{"compound": "Fe6Sb6O17", "space_group": "P-4", "method": "r2SCAN+U", "calculated Eg (direct) [eV]": 1.20}
{"compound": "BaAg2SiSeS3", "space_group": "#8", "method": "r2SCAN+rVV10", "calculated Eg (direct) [eV]": 1.74}
{"compound": "CsAg2VS4", "space_group": "#40", "method": "r2SCAN+rVV10", "calculated Eg (direct) [eV]": 1.28}
{"compound": "InAlP2", "space_group": "#115", "method": "HSE", "calculated Eg (direct) [eV]": 2.48, "mass density [g/cm^3]": 3.69, "formation energy ΔEcp relative to the most competing phases [meV atom⁻¹]": 16, "expt.": "In0.5Al0.5P (zincblende random alloy, F-43m): smallest direct gap 2.6 eV (film, low-temperature optical absorption)"}
{"compound": "Mg2In2Sn2O9", "space_group": "#165", "method": "r²SCAN", "calculated Eg (direct) [eV]": 2.26}
{"compound": "SrMg2N2", "space_group": "#194", "method": "HSE", "calculated Eg (direct) [eV]": 2.58, "mass density [g/cm^3]": 3.84, "formation energy ΔEcp relative to the most competing phases [meV atom⁻¹]": 23}
{"compound": "CaSn4Te5", "space_group": "#12", "method": "HSE", "calculated Eg (direct) [eV]": 0.85, "calculated band gap in the presence of spin-orbit coupling [eV]": 0.68}
{"compound": "KMo2O4", "space_group": "C2/c", "method": "HSE", "calculated Eg (direct) [eV]": 0.95}
{"compound": "NiGe2O6", "space_group": "#136", "method": "HSE", "calculated Eg (direct) [eV]": 1.68, "calculated band gap in the presence of spin-orbit coupling [eV]": 1.66}
{"compound": "PtGeS", "space_group": "#29", "method": "HSE", "calculated Eg (direct) [eV]": 1.96, "calculated band gap in the presence of spin-orbit coupling [eV]": 1.40}
{"compound": "InS", "space_group": "I4/mcm", "method": "HSE", "calculated Eg (direct) [eV]": 0.57, "expt.": "InS (Pnnm): smallest direct gap 2.45 eV (single crystal, 290 K, electroreflectance)"}
{"compound": "BaHfSi3O9", "space_group": "#188", "method": "HSE", "calculated Eg (direct) [eV]": 6.67, "calculated band gap in the presence of spin-orbit coupling [eV]": 6.47}
{"compound": "Bi3SbS6", "space_group": "Pm", "method": "HSE", "calculated Eg (direct) [eV]": 1.76}
{"compound": "Pb2Sb3O9Br", "space_group": "#147", "method": "HSE06+D3", "calculated Eg (direct) [eV]": 3.16, "calculated band gap in the presence of spin-orbit coupling [eV]": 2.67, "mass density [g/cm^3]": 6.65, "formation energy ΔEcp relative to the most competing phases [meV atom⁻¹]": 28}
{"compound": "Y2BiGaO7", "space_group": "#2", "method": "HSE", "calculated Eg (direct) [eV]": 3.53}
{"compound": "Si5C5H2", "space_group": "#164", "method": "HSE", "calculated Eg (direct) [eV]": 4.11}
{"compound": "LiAgF4", "space_group": "#15", "method": "HSE", "calculated Eg (direct) [eV]": 3.45, "calculated band gap in the presence of spin-orbit coupling [eV]": 3.32}
{"compound": "BiHgO2Cl", "space_group": "P21/m", "method": "r2SCAN+rVV10", "calculated Eg (direct) [eV]": 2.46}
{"compound": "PbAl2S3", "space_group": "#162", "method": "r²SCAN", "calculated Eg (direct) [eV]": 1.84, "calculated band gap in the presence of spin-orbit coupling [eV]": 0.73}
{"compound": "GaAlO3", "space_group": "R-3", "method": "HSE", "calculated Eg (direct) [eV]": 6.22, "calculated band gap in the presence of spin-orbit coupling [eV]": 6.08, "mass density [g/cm^3]": 5.32, "formation energy ΔEcp relative to the most competing phases [meV atom⁻¹]": 19, "expt.": "GaAlO3 (alloy, R-3c): band gap 6.45 eV (film, XPS energy-loss onset)"}
{"compound": "NiO", "space_group": "#194", "method": "r2SCAN+U", "calculated Eg (direct) [eV]": 3.36, "expt.": "NiO (R-3m): band gap 4.0 eV (powder, O K-edge x-ray emission and absorption)"}
{"compound": "AlZr3Ti5WO20", "space_group": "#2", "method": "r2SCANh", "calculated Eg (direct) [eV]": 1.92, "mass density [g/cm^3]": 5.55, "formation energy ΔEcp relative to the most competing phases [meV atom⁻¹]": 21}
{"compound": "TlSbO2", "space_group": "Cc", "method": "HSE", "calculated Eg (direct) [eV]": 3.36, "calculated band gap in the presence of spin-orbit coupling [eV]": 2.98}
{"compound": "Ca2YAgAsBr5", "space_group": "R-3m", "method": "HSE", "calculated Eg (direct) [eV]": 2.56, "calculated band gap in the presence of spin-orbit coupling [eV]": 2.28}
{"compound": "V2Mo3O12", "space_group": "#29", "method": "r2SCAN+U", "calculated Eg (direct) [eV]": 0.97}
{"compound": "Mg3RuI8", "space_group": "#10", "method": "HSE06+D3", "calculated Eg (direct) [eV]": 2.88, "mass density [g/cm^3]": 5.36, "formation energy ΔEcp relative to the most competing phases [meV atom⁻¹]": -9}
{"compound": "K3Mo4O12", "space_group": "#148", "method": "HSE", "calculated Eg (direct) [eV]": 2.95, "mass density [g/cm^3]": 3.18, "formation energy ΔEcp relative to the most competing phases [meV atom⁻¹]": -4}
{"compound": "Be3TaN3", "space_group": "#194", "method": "HSE", "calculated Eg (direct) [eV]": 0.07, "calculated band gap in the presence of spin-orbit coupling [eV]": 0.22}
{"compound": "Li2CdTe2", "space_group": "#156", "method": "r2SCAN+rVV10", "calculated Eg (direct) [eV]": 1.65}
{"compound": "Ca4Al6O12(O2)", "space_group": "#160", "method": "HSE", "calculated Eg (direct) [eV]": 5.22, "mass density [g/cm^3]": 2.59, "formation energy ΔEcp relative to the most competing phases [meV atom⁻¹]": 9}
{"compound": "Sr4Ga6O13", "space_group": "I-43m", "method": "HSE", "calculated Eg (direct) [eV]": 4.36, "calculated band gap in the presence of spin-orbit coupling [eV]": 4.31, "mass density [g/cm^3]": 4.07, "formation energy ΔEcp relative to the most competing phases [meV atom⁻¹]": 49}
{"compound": "Sm2MgHfO6", "space_group": "#14", "method": "HSE", "remark": "4f levels left out", "calculated Eg (direct) [eV]": 6.39}